HgMg3S2Se2 [P3m1] by HSE06@PBE → computed energy band gap 2.1 eV
MgSiAs2 [P3m1] by PBEsol → cell volume per atom 24 Å^3/atom
Sn2GeSSe5 [Cm], sheet, 1 layer by HSE06@PBE (remark: doubtful) → VBM depth below vacuum 6.5 eV
Mg3Cd3Zn6Se11S [P31m] by PET-MAD-S 1.6 (machine-learned potential) → cell volume per atom 25 Å^3/atom
ordered Si0.75Ge0.25O2 [#71] by LDA → ΔHf -2.9 eV per atom
WReS2Se2 [Pm] by r²SCAN+rVV10 (remark: doubtful: it includes the strain energy of another functional's geometry) → ΔHf -0.5 eV per atom
Hf5AlN8 [#119], dopants on mutually distant sites by MACE-MPA-0 (machine-learned potential) → binding energy Eb of the defect pair (negative for attraction) 0.657 eV
La2Pt3AuSn2Si2 [C2] by SCAN (remark: doubtful: it includes the strain energy of another functional's geometry) → ΔHf -1.0 eV per atom
stishovite (SiO2) [P42/mnm], (110) surface, 11.8 Å film by HSE06@PBE → computed direct gap Eg,dir 6.019 eV [observed: bulk SiO2 (P42/mnm): optical gap = 8.75 eV (single crystal, 290 K, optical absorption threshold)]
CaFCl, neutral F vacancy (site 1 of 3) in a sheet, 36-atom cell by PBE (remark: doubtful) → M_tot per cell 0.108 Bohr magnetons, maximum local spin moment 0.006 Bohr magnetons
ScBiSb2Te6 [#8], 2D slab, 2 ML by PET-OMAD-S+D3(BJ) (machine-learned potential) → cleavage energy Ecl 0.7 J/m^2
half-Heusler YAuSn (110), 9.4 Å thick film by SCAN (remark: doubtful: it includes the strain energy of another functional's geometry) → surface energy 1.4 J/m^2